formula & symmetry & system & method & remark & volume [Å³ per atom] & expt. \\
\hline
MoNbS$_4$ & Amm2 & - & HSE06+D3(BJ) & - & 17.4 & - \\
BaWO$_4$ (barium tungstate) & I4$_1$/amd & - & DFT-PBEsol & - & 19.0 & - \\
Rh2Ni2MgIn3 & Fmmm & - & DFT-PBEsol & - & 15.3 & - \\
Ti3Ir2CuGaAl2 & Amm2 & - & DFT-r2SCAN & - & 14.8 & - \\
ordered Cd$_{0.25}$Zn$_{0.75}$O & P-4m2 & uniaxial strain ∥ [001]: +0.5% & optB86b-vdW & - & 13.1 & - \\
PdRhTa$_2$ & P4/mmm & - & DFT (LDA) & - & 15.2 & - \\
2H-Si$_{0.5}$Ge$_{0.5}$ & - & pressure: 4 GPa & AM05 & - & 20.7 & - \\
Zn$_2$Hg$_2$CdTe$_5$ & R3m & - & DFT-r2SCAN & - & 32.6 & - \\
ordered GaSb$_{0.4}$As$_{0.6}$ & Cm & - & DFT-r2SCAN & - & 25.1 & - \\
ordered BaS$_{0.2}$Se$_{0.8}$ & Immm & uniaxial strain ∥ [010]: +1.6% & optPBE-vdW & - & 36.7 & - \\
Sc6Sn2N & P-3m1 & - & MACE-MPA-0 (machine-learned potential) & - & 20.3 & - \\
Ti2GaC & R3m & - & DFT-r2SCAN & - & 13.6 & - \\
BiK$_2$LiCl$_6$ & R3 & - & PET-MAD-S 1.6 (machine-learned potential) & doubtful & 27.6 & - \\
AuZr$_2$ & I4/mcm & - & PET-OMat-S (machine-learned potential) & - & 21.3 & AuZr2 (I4/mmm): volume 20.52 Å³/atom (diffraction) \\
ordered Mg$_{0.25}$Hg$_{0.75}$Se & P-43m & - & DFT-r2SCAN & - & 28.8 & - \\
ScAuTe2 & R-3m & - & DFT-r2SCAN & - & 32.8 & - \\
ZnSe (zinc(II) selenide) & - & uniaxial strain ∥ [111]: +1.5% & GAM & - & 25.1 & unstrained ZnSe (F-43m): volume 22.76 Å³/atom (diffraction) \\
ordered ZnS$_{0.5}$Se$_{0.5}$ & P3m1 & - & PET-MAD-S 1.6+D3(BJ) (machine-learned potential) & - & 20.8 & - \\
ordered Mg$_{0.4}$Cd$_{0.6}$S & Imm2 & ε$_{biax}$ = +1% in the (100) plane & DFT-PBEsol & - & 24.0 & - \\
rhombohedral sulphur & R-3 & pressure: 1 GPa & DFT (LDA) & - & 19.4 & S (R-3) at ambient pressure: volume 24.10 Å³/atom (diffraction) \\
Hf$_2$ScB$_6$ & P6/mmm & - & DFT (LDA) & - & 9.5 & - \\
SnHfGe$_2$O$_8$ & Pmmm & - & DFT-PBEsol & - & 10.9 & - \\
B$_2$PN & Amm2 & - & DFT (LDA) & - & 11.9 & - \\
AlZn$_2$Ba & R-3m & - & vdW-DF3-opt2 & - & 24.5 & - \\